Computed values

According to PET-MAD-S 1.6 (machine-learned potential), IrCu3 in C2/m (+2% biaxial strain in the (001) plane) has a mean atomic volume of 12.5 Å^3/atom.
According to PET-OMAD-S+D3(BJ) (machine-learned potential), Mg₂CdS₂Te in Cmc2₁ (+3% (001) biaxial strain) has a mean atomic volume of 26.0 Å^3/atom.
At the HSE06 level, Cs2AgRhF6 in Fm-3m shows a mean atomic volume of 17.9 Å^3/atom.
At the MACE-MPA-0 (machine-learned potential) level, fluorite-type PtAl2 in Fm-3m shows a mean atomic volume of 17.4 Å^3/atom. Experimentally, it has a volume of 17.20 Å³/atom (diffraction).
At the HSE06+D3(BJ) level, C₆H₁₁F₆N₂P in P2₁/c (pressure: 2 GPa) shows a mean atomic volume of 8.5 Å^3/atom. Experiment gives C6H11F6N2P (P21/c) at ambient pressure a volume of 9.88 Å³/atom (173 K, diffraction).
At the PBEsol level, Ag₁₀AlCd in C2/m (-0.75% (010) biaxial strain) shows a mean atomic volume of 16.6 Å^3/atom.
According to PET-OMat-S (machine-learned potential), InB₄Sb₅ in Imm2 has a mean atomic volume of 21.1 Å^3/atom.
At the PBEsol level, TaCrW₂C₃ in R3m (pressure: 3 GPa) shows a mean atomic volume of 10.7 Å^3/atom.
At the PBEsol level, FeIr₃ in P6₃/mmc (remark: not the ground state) shows a mean atomic volume of 13.4 Å^3/atom.
At the vdW-DF-C09 level, LaFCl₂ in P6₃/mmc (-1.6% (0001) biaxial strain) shows a mean atomic volume of 22.1 Å^3/atom.
According to PBEsol, Cu₂CoSiTe₄ in I4̄2m (remark: not the ground state) has a mean atomic volume of 24.7 Å^3/atom.
At the PET-OMAD-S (machine-learned potential) level, wadsleyite (Mg₂SiO₄) in Imma (+3.6% (001) biaxial strain) shows a mean atomic volume of 10.1 Å^3/atom. In experiments on unstrained Mg2SiO4 (Imma), the volume is 9.61 Å³/atom (diffraction).